| formula | space group | system | lab value | functional | remark | result |
|---|---|---|---|---|---|---|
| Rb3CoH6 | Fm-3m | (111)-plane biaxial strain: -1.2% | - | HSE06 hybrid DFT | - | calculated E_g (direct) 4.499 eV; median photon energy hν for optical transitions 8.393 eV; E_strain 0.674 meV per atom; mean in-plane stress σ_∥ (positive = tensile) -0.528 GPa |
| NbCo2 | P63/mmc | -0.5% uniaxial strain along [0001] | - | AM05 | - | DOS near E_F (about ±0.4 eV) 1.460 states/eV per atom; near-E_F spin polarization -6.18 %; largest single-site spin moment (m_max) 0.610 Bohr magnetons |
| In3Al2N2As3 | R3m | (0001)-plane biaxial strain: +1.2% | - | r2SCAN meta-GGA | - | lattice parameter a 3.919 Å; cell length c 47.36 Å; ρ_calc 5.150 g/cm³; mean NN distance 2.262 Å; min. In–1NN distance 2.155 Å; maximum distance from In to its first-shell neighbors 2.597 Å |
| Sc5SiSeS3 | Cm | (010)-plane biaxial strain: -3.6% | - | r2SCAN meta-GGA | - | lattice parameter a 11.48 Å; lattice constant b 5.373 Å; cell length c 8.108 Å; ρ_calc 4.017 g/cm³; mean NN distance 2.534 Å; min. Si–1NN distance 2.520 Å |
| RbFeI3 | P6_3/mmc | spin spiral with a rotation angle of 90° | - | DFT (PBEsol) | - | net magnetic moment μ 0.00 μB/atom |
| Cr2Co3 | I4/mmm | - | - | DFT (PBEsol) | - | calculated bandgap 0.00 eV |
| ICl3 | P-1 | P = 0.5 GPa | ICl3 (P-1) at ambient pressure: volume 30.47 Å³/atom (diffraction) | rev-vdW-DF2 | - | V/N 28.6 A^3/atom |
| CsRbPdSe2 | Imm2 | - | - | r2SCAN meta-GGA | - | V/N 31.3 A^3/atom |
| W2AlInS8 | Cm | - | - | PET-OMAD-S (machine-learned potential) | - | Voigt–Reuss–Hill shear modulus 33.77 GPa; isotropic Young's modulus in the Voigt–Reuss–Hill (VRH) scheme 84.15 GPa; Poisson's ratio from the Hill-averaged bulk and shear moduli 0.246; longitudinal acoustic velocity (polycrystalline average) 4.239 km/s; polycrystalline shear wave velocity 2.461 km/s; Θ_D (elastic) 304.6 K |
| Cs2Na2HfS4 | C222 | - | - | r2SCAN meta-GGA | - | calculated bandgap 3.59 eV |
| Zr3Co2PdAl3 | P-62m | - | - | r2SCAN meta-GGA | - | V/N 16.3 A^3/atom |
| As4Te3S3 | Cm | +1.2% biaxial strain in the (001) plane | - | HSE06+D3 | - | calculated E_g (direct) 1.330 eV; m_h* (harmonic average over directions) 0.682 m_e; E_strain 1.260 meV per atom; mean in-plane stress σ_∥ (positive = tensile) 0.701 GPa |
| CoPt | R-3m | P = 10 GPa | CoPt (L1_0, P4/mmm) at ambient pressure: saturation moment per atom 0.95 μB (sample only partially ordered, neutron diffraction) | LAK | - | net magnetic moment μ 1.12 μB/atom |
| BaCu2Bi4 | Cmmm | (010)-plane biaxial strain: -1.6% | - | r²SCAN+D3(BJ) | - | DOS near E_F (about ±0.2 eV) 0.429 states/eV per atom; E_strain 4.723 meV per atom; mean in-plane stress σ_∥ (positive = tensile) -1.586 GPa |
| C4H5IN2O | P-1 | at 8 GPa | - | HSE06+D3(BJ) | - | calculated bandgap 4.25 eV |
| BiSbS3 | - | sheet | - | HSE06@PBE | - | calculated bandgap 1.30 eV |
| beta-WB | Cmcm | uniaxial strain ε = +0.8% along [010] | - | HSE06 hybrid DFT | - | DOS near E_F (about ±0.2 eV) 0.321 states/eV per atom; average Fermi velocity 8.008 10⁵ m/s; E_strain 0.848 meV per atom; uniaxial stress (tension positive) 3.297 GPa |
| Mn5Co6Ge | Immm | uniaxial strain ε = -2% along [001] | - | DFT (PBEsol) | - | DOS near E_F (about ±0.4 eV) 0.656 states/eV per atom; near-E_F spin polarization 74.86 %; largest single-site spin moment (m_max) 2.774 Bohr magnetons; E_strain 4.377 meV per atom; uniaxial stress (tension positive) -6.271 GPa |
| Cr5Rh | P4/mmm | - | - | LDA (VWN) | doubtful | DOS near E_F (about ±0.2 eV) 1.021 states/eV per atom; near-E_F spin polarization 62.72 %; largest single-site spin moment (m_max) 1.666 Bohr magnetons |
| C11H24Cl6Ga2Te2 | P-1 | P = 1 GPa | - | MVS | - | m_h* (harmonic average over directions) 5.851 m_e |
| La4Al2O | I4/mmm | - | - | DFT (PBEsol) | - | frequency of the lowest Γ-point optical mode (negative values denote imaginary frequencies) 55.39 cm⁻¹ |
| HfTiPtS6 | Cm | in the HfZrPtS6 lattice | - | r²SCAN+rVV10 | - | mean NN distance 2.419 Å; mean Ti-site bond distance (CN = 6) 2.457 Å |
| Rb3NiO2 | P4_2/mnm | +2.25% [110] uniaxial strain, lateral dimensions fixed | - | DFT (PBEsol) | - | DOS near E_F (about ±0.4 eV) 0.470 states/eV per atom; near-E_F spin polarization -98.00 %; largest single-site spin moment (m_max) 0.756 Bohr magnetons; E_strain 2.314 meV per atom; uniaxial stress (tension positive) 1.433 GPa |
| Sc4BiSe3 | I4/mmm | - | - | BEEF-vdW | - | ΔE_f -1.26 eV per atom |
| Li3PTe2S2 | Pc | - | - | DFT (PBEsol) | - | V/N 23.6 A^3/atom |
| SnZnSe2 | I-42d | - | - | r2SCAN meta-GGA | doubtful: it relaxed to a cell whose proportions differ from the given one's by over 8% | m_h* (harmonic average over directions) 0.753 m_e |
| chalcopyrite ZnSnAs2 | I-42d | +0.75% biaxial strain in the (001) plane | unstrained ZnSnAs2 (I-42d): volume 25.04 Å³/atom (diffraction) | N12 | - | V/N 25.2 A^3/atom |
| Hf2Pt2S3Se5 | Pm | - | - | r²SCAN+rVV10 | - | mean Hf-site bond distance (CN = 6) 2.624 Å |
| ScSeO | P-1 | - | - | r2SCAN meta-GGA | - | ρ_calc 4.450 g/cm³; mean NN distance 2.203 Å; lattice parameter a 3.536 Å; lattice constant b 4.895 Å; cell length c 6.553 Å; mean O-site bond distance (CN = 4) 2.216 Å |
| CSe2 | P4_2/mnm | - | - | r²SCAN+rVV10 | - | calculated bandgap 2.38 eV |
| Zr3Pd2NiAl3 | P-62m | +1% [11-20] uniaxial strain, lateral dimensions fixed | - | r2SCAN meta-GGA | - | mean NN distance 2.642 Å; min. Ni–1NN distance 2.468 Å; maximum distance from Ni to its first-shell neighbors 2.476 Å |
| SmSF | R-3m | - | - | DFT (PBEsol) | - | DOS near E_F (about ±0.2 eV) 2.439 states/eV per atom; near-E_F spin polarization 100 %; largest single-site spin moment (m_max) 5.131 Bohr magnetons |